Simulation summary

AsIn3O6 (R3) by DFT (PBEsol) → density 6.723 g/cm3, nearest-neighbor distance averaged over all atoms 2.137 Å, a-axis length 5.515 Å, length of lattice vector c 14.50 Å, average of the 6 shortest interatomic distances from the As site 2.162 Å
chalcostibite CuSbS2 (Pnma), +1.6% biaxial strain in the (001) plane by MACE-MPA-0+D3(BJ) (machine-learned potential) → strain energy per atom 2.501 meV atom⁻¹, mean biaxial stress (tension positive) 1.224 GPa
Ba₂SrTi₃O₉ (barium strontium titanium oxide) (P4/mmm), -3% [100] uniaxial strain by rigid-ion Morse (force field) → strain energy per atom 5.499 meV atom⁻¹, uniaxial stress (+ tensile, − compressive) -4.820 GPa
ordered PtNiSi₀.₅Ge₁.₅ (Pm) by DFT (PBE) → formation energy per atom -0.41 eV atom⁻¹
MnSe (manganese selenide) (R3̄m) by DFT (PBEsol) (remark: doubtful) → electron effective mass 0.70 mₑ
SnSiGeO₆ (P1), +0.8% biaxial strain parallel to (010) by MACE-MPA-0 (machine-learned potential) → strain energy per atom 0.372 meV atom⁻¹, mean biaxial stress (tension positive) 0.477 GPa
Fe₃GaB (iron gallium boride) (Pm3̄m), in the unit cell of Fe₃GaN by DFT (PBEsol) → calculated E_gap 0.00 eV
ZrTiS₃O (Amm2) by r2SCAN meta-GGA → calculated E_gap 0.00 eV
L12 PtFe₃, under uniaxial strain of +2% in the [001] direction, other dimensions fixed by MEAM (force field) → strain energy per atom 3.647 meV atom⁻¹, uniaxial stress (+ tensile, − compressive) 4.565 GPa
ordered W₀.₈₇₅Mo₀.₁₂₅ (C2/m), -1.2% biaxial strain parallel to (001) by DFT (PBEsol) → near-Fermi-level density of states (DOS, window half-width ≈ 0.2 eV) 0.493 states/eV per atom, strain energy per atom 8.001 meV atom⁻¹, mean biaxial stress (tension positive) -6.918 GPa
NbW2TiSe8 (Pmm2) by r2SCAN+rVV10 → calculated E_gap 0.00 eV
Li₂H₆SeSO₁₀ (P1), +1.6% biaxial strain parallel to (010) by HSEsol → calculated smallest direct gap 6.043 eV
ScCrSi₃ (scandium chromium silicide) (Cmmm) by DFT (PBE) → net magnetic moment μ 0.21 μ_B/atom
ZrSiC₂ (P3m1) by HSE06 hybrid DFT → calculated smallest direct gap 0.870 eV
CuBiSeCl2 (Cmcm), +2.4% biaxial strain in the (001) plane by r2SCAN+D3(BJ) → volume per atom 23.4 A^3/atom
RuNbO₄ (ruthenium niobium oxide) (I4̄m2) by AM05 → net magnetic moment μ 0.10 μ_B/atom
CsRu₂O₆ (cesium ruthenium oxide) (Fd3̄m) by MACE-MPA-0 (machine-learned potential) → lowest zone-center optical phonon frequency (negative if imaginary) 29.12 cm⁻¹
FeNiO₂ (iron nickel oxide) (C2/m) by RPBE → largest single-site spin moment (m_max) 3.451 Bohr magnetons
Mg₆S₅Se (P3m1) by DFT (PBEsol) (remark: without LO-TO splitting) → maximum zone-center phonon frequency (no LO-TO splitting) 407 cm⁻¹
Cd₂Bi intermetallic (P6/mmm) by DFT (PBE) → lowest zone-center optical phonon frequency (negative if imaginary) -38.78 cm⁻¹
BiRuO₃ (bismuth ruthenium oxide) (R3c) by r2SCAN meta-GGA (remark: doubtful: it includes the strain energy of another functional's geometry) → formation energy per atom -1.08 eV atom⁻¹
Al₂BN₃ (P6₃mc), at a pressure of 12 GPa by r2SCAN meta-GGA → a-axis length 2.901 Å, length of lattice vector c 14.11 Å, density 3.449 g/cm3, nearest-neighbor distance averaged over all atoms 1.695 Å, shortest N–X distance (X in the first shell) 1.503 Å, longest N–neighbour distance in the first coordination sphere 1.863 Å
NaAgBr₂ (sodium silver bromide) (P3m1) by PET-MAD-S 1.6 (machine-learned potential) → isotropic shear modulus μ (Hill approximation) 12.06 GPa, Young's modulus (Voigt–Reuss–Hill average) 32.07 GPa, elastic stiffness coefficient c11 48.26 GPa, elastic stiffness coefficient c12 22.75 GPa, elastic stiffness coefficient c13 24.55 GPa, elastic stiffness coefficient c33 42.66 GPa
ordered InSe₀.₅S₀.₅, 2D slab by DFT (PBE) → electron effective mass 0.21 mₑ
PbTiBr6 (R3) by PBE+D3(BJ) → incompressibility 13 GPa
K₂YAgBr₆ (potassium yttrium silver bromide) (Fm3̄m) by r2SCAN meta-GGA → volume per atom 34.7 A^3/atom
GeSiO4 (Ima2) by r2SCAN meta-GGA → density 2.250 g/cm3, nearest-neighbor distance averaged over all atoms 1.645 Å, a-axis length 5.388 Å, unit cell dimension b 9.244 Å, length of lattice vector c 9.761 Å, average of the 4 shortest interatomic distances from the Ge site 1.723 Å
ordered Sc₀.₅In₀.₂₅Al₀.₂₅N (C2/m) by DFT (PBE) → isotropic shear modulus μ (Hill approximation) 117.2 GPa, Young's modulus (Voigt–Reuss–Hill average) 292.4 GPa, ν_VRH 0.247, isotropic aggregate VP 8.083 km s⁻¹, aggregate shear-wave velocity VS 4.683 km s⁻¹
ZrGeO₄ (Pmn2₁) by rigid-ion Morse (force field) → volume per atom 11.1 A^3/atom; vs expt.: ZrGeO4 (I41/a): volume = 10.41 Å³/atom (diffraction)
DyCoSi3 (Pm-3m) by DFT (PBE) → a-axis length 6.134 Å
CsLaS₂ (cesium lanthanum sulfide) (R3̄m) by DFT (PBE) → a-axis length 4.351 Å, length of lattice vector c 24.20 Å, density 4.217 g/cm3, nearest-neighbor distance averaged over all atoms 3.088 Å, shortest La–X distance (X in the first shell) 2.930 Å, longest La–neighbour distance in the first coordination sphere 2.930 Å; vs expt.: a = 4.306, c = 24.08 Å (α-NaFeO2 type, X-ray diffraction)
Ca₄AsI₅ (I4/mmm) by PBE0@PBE → calculated E_gap 3.58 eV